Q: What does DFT-PBE give for Ag1 Sn3 (Pm-3m)?
A: The volume is 25.5 Å3/atom.

Q: What does SevenNet-l3i5 (machine-learned potential) give for Al4O4TeSe (Cmmm)?
A: The volume is 13.0 Å3/atom.

Task: estimate the DFT-PBEsol result for Cd3 Mg2 O8 Zn3 (P3m1) (+2.4% uniaxial strain along [0001]).
Answer: volume 13.5 Å3/atom

Q: What does DFT-PBEsol give for MgSnN2 (P3m1)?
A: The volume is 14.0 Å3/atom.

In the lab, unstrained Al2 Ge2 La1 (P-3m1) shows a volume of 22.43 Å³/atom (diffraction).
Task: estimate the DFT-r2SCAN result for Al2 Ge2 La1 (P-3m1) (+1.5% biaxial strain in the (0001) plane).
Answer: volume 22.9 Å3/atom

Task: estimate the DFT-PBE result for Ge3 Si5 Ti3 W1 (P2).
Answer: volume 14.7 Å3/atom

Q: What does MACE-MPA-0 (machine-learned potential) give for Cu1 Sb1 Se2 (R3m) (at 1 GPa)?
A: The volume is 26.2 Å3/atom.

Task: estimate the DFT (LDA) result for S2 Zr1 (P2<sub>1</sub>/c).
Answer: volume 19.1 Å3/atom

Task: estimate the DFT-PBEsol result for Cu1 Ni1 V1 (Imm2) (-3% uniaxial strain along [001]).
Answer: volume 11.2 Å3/atom

Q: What does PBE+D3(BJ) give for Mo1 Re1 S2 Te2 (P3m1)?
A: The volume is 20.0 Å3/atom.

Experimentally, NaF (Fm-3m) has a volume of 12.49 Å³/atom (341 K, diffraction).
Task: estimate the DFT-PBEsol result for B1 NaF.
Answer: volume 12.3 Å3/atom

Q: What does DFT-PBE give for Hf1 Nb1 O8 Ti2 (Pm)?
A: The volume is 11.6 Å3/atom.

Experimentally, CoFe (Pm-3m) has a volume of 11.66 Å³/atom (diffraction).
Task: estimate the DFT (LDA) result for B2 CoFe.
Answer: volume 10.6 Å3/atom

Q: What does DFT-PBE give for Co1 Pt2 Rh1 (C2/m)?
A: The volume is 14.3 Å3/atom.

Q: What does DFT-PBEsol give for Ag1 In1 (C2/m) (-3.6% biaxial strain in the (001) plane)?
A: The volume is 19.3 Å3/atom.

Experimentally, unstrained Ge1 O4 Zr1 (I41/a) has a volume of 10.41 Å³/atom (diffraction).
Task: estimate the DFT-r2SCAN result for Ge1 O4 Zr1 (I-4m2) (+4.5% biaxial strain in the (110) plane).
Answer: volume 12.9 Å3/atom